How well do first-principles methods describe half-Heusler ZrCoSb?

Mean speed of sound. Calculations give 3.62 km/s with r²SCAN. In the lab it is 3.474 km/s (polycrystal, 96% dense, ultrasonic pulse-echo).

Debye temperature. Calculations give 406 K with r²SCAN, 413 K with r²SCAN+D3, 409 K with MS2, 425 K with HSEsol, 389 K with PBE, 419 K with PBE0, 416 K with HSE06, 389 K with PBE+U, 410 K with LDA, 393 K with optB86b-vdW, 383 K with optB88-vdW, 403.2 K with PBEsol, 428 K with r²SCAN0 and 362 K with BLYP. In the lab it is 399 K (from elastic constants, from measured speeds of sound).

Transverse speed of sound. Calculations give 3.27 km/s with MS2, 3.21 km/s with OFR2, 3.24 km/s with LDA, 3.28 km/s with r²SCAN+D4, 3.1 km/s with RPBE, 3.15 km/s with optB86b-vdW, 3.205 km/s with PBEsol, 3.14 km/s with vdW-DF3-opt2, 3.26 km/s with LAK, 3.14 km/s with PBE, 2.9 km/s with vdW-DF2, 3.26 km/s with r²SCAN, 3.11 km/s with revPBE and 3.3 km/s with r²SCAN+D3. Experiment gives 3.12 km/s (give or take 0.22, at room temperature, by ultrasonic pulse-echo, on a polycrystal).